compound; space group; case; method; result; experiment
LaRh2Si2; I4/mmm; (001) surface; PET-MAD (on structures that it relaxed, not DFT); "MLIP activation barrier E_a for N₂ dissociation from the gas phase at MLIP-optimized geometries 0.00 eV; MLIP activation barrier E_a for dissociation of adsorbed N₂ at MLIP-optimized geometries 0.85 eV"; -
rhenium gallium silicide ReGaSi; P4/nmm; -; r²SCAN; total magnetic moment per atom 0.00 μB per atom; -
antiperovskite La₃InO; Pm3̄m; -; r²SCAN; calculated band gap 0.00 eV; band gap = 0 eV (perovskite, a metal, no gap)
threefold-coordinated oxygen vacancy adjacent to Sn and Y in 5 nm HfO₂ on 2.6 nm SiO₂; -; -; r2SCAN (Freysoldt); "E_B 1.29 eV; memory window width 2.25 V; log₁₀(t_ret/s) 7.46; common logarithm of the time to erase in seconds -0.986"; -
potassium sodium sulfide KNaS; Pnma; -; r2SCAN+rVV10; average volume per atom 24.5 Å³ per atom; -
3R-ZnIn₂S₄; -; compare: structure; LDA against the same structure; relative energy ΔE_LDA with respect to the trial's reported lower-energy structure 66 meV/atom; -
rubidium zirconium oxide Rb₂ZrO₃; Cmcm; pH: 7; a Pourbaix diagram (r2SCAN+rVV10, with tabulated energies of ions and oxides); "aqueous decomposition free energy ΔG_pbx at 1.23 V and pH 7 0.60 eV per atom; mole fraction of constituent elements other than O and H leached or evolved as gas at 1.23 V, pH 7 67 %; volume ratio of oxygen-containing solid products to the parent phase at pH 7 and 1.23 V 0.3"; -
HfO2: polar orthorhombic HfO2 with 2 H added, in charge state +2, structure dfeda8; -; -; PBEsol; relative energy (starting structure = 0) -0.62 eV; -
Mo2Ni3Si; P63/mmc; (0001) surface; RPBE; "adsorption energy of atomic nitrogen at the GGA-RPBE level -0.60 eV; adsorption energy of atomic oxygen at the GGA-RPBE level -0.74 eV; RPBE adsorption energy difference E_ads(N) − E_ads(O) 0.13 eV"; -
NaTl₃OBr₂; Imm2; -; rev-vdW-DF2; calculated smallest direct gap 0.97 eV; -
strontium tin selenide Sr₃SnSe₄; Pmm2; -; r2SCAN+rVV10; "calculated density 4.85 g/cm^3; E_compound − E_competing phases 26 meV/atom; cohesive energy (E_coh) 4.40 eV per atom"; -
barium ruthenium zinc phosphide Ba₂Ru₃ZnP₄; P4₂/mcm; -; r2SCAN+rVV10; heat of formation -0.88 eV per atom; -
magnesium rhodium fluoride MgRhF₆; R3̄; -; r²SCAN; "calculated density 4.10 g/cm^3; E_compound − E_competing phases -45 meV/atom; cohesive energy (E_coh) 4.06 eV per atom"; -
ZnGaAsI; P-3m1; -; r2SCAN+rVV10; calculated band gap 1.04 eV; -
HO-Si-O-Si(O)(O)-CH₃ dimer structure at a strain of +1.5%; -; -; GGA-PBE; "destabilisation due to strain and steric congestion 0.18 eV per dimer; ionization energy (IE) 4.03 eV"; -
cesium tin selenide Cs₂Sn₂Se₃; I2₁3; -; HSE; calculated band gap 1.41 eV; -
SiO2: α-quartz with 1 N, 2 Na and 2 H added, and 1 O removed, in charge state +1, structure 4c7ce9; -; -; PBEsol; relative energy (starting structure = 0) -2.43 eV; -
CsRb₂BN₂; Cmcm; -; r2SCAN+rVV10; average volume per atom 23.1 Å³ per atom; -
(110) InP substrate covered with 3 atomic planes of MgS followed by Ti; -; -; LDA; "Φ_Bn 0.637 eV; interfacial separation energy 1.41 J m-2"; -
BCl₃ at 200 °C; -; -; PBE-D3; "ΔE_r on the oxide surface -0.57 eV; log10 of the oxide selectivity -3.52; log10 of the exposure required to coat the hole, in Pa·s 1.38"; -
rock-salt SnAs; Fm-3m; -; r²SCAN; heat of formation -0.05 eV per atom; -
Mg₂Cu₃Ga intermetallic; R3̄m; -; r²SCAN; heat of formation -0.23 eV per atom; -
(001) ThInPo surface; I4/mmm; -; RPBE; "adsorption energy of atomic carbon at the GGA-RPBE level 3.05 eV; ΔE_ads(CO) at the RPBE level -0.39 eV; relative adsorption energy E_ad(C) − E_ad(CO) at the RPBE level 3.44 eV"; -
MoS2: monolayer MoS2 with 2 O and 2 H added, and 2 S removed, structure 127107; -; -; PBEsol; relative energy (starting structure = 0) -3.01 eV; -